Crystal  Space group  Case  Theory  Result  experimental value
cubic elemental rubidium  Im-3m, #229  -  PBEsol  volume per atom 86.2 A^3/atom  volume 87.10 Å³/atom (5 K, diffraction)
c-boron nitride  -  -1% (110) biaxial strain  PBEsol  volume per atom 5.8 A^3/atom  unstrained BN (F-43m): volume 5.91 Å³/atom (diffraction)
hexagonal Mo2CAl  P-6m2, #187  keeping the Mo2CSi lattice  PBEsol  phonon-induced electrical resistivity parallel to the basal plane at 300 K 20.90 μΩ cm; c-axis ρ_e-ph at 300 K 67.71 μΩ cm; λ 0.514; electronic MFP λ_e (T = 300 K) 4.007 nm  -
rock-salt potassium fluoride  -  -1.5% (001) biaxial strain  GW (G0W0@PBE)  calculated E_g^dir 9.913 eV  unstrained KF (rocksalt, Fm-3m): band gap 10.7 eV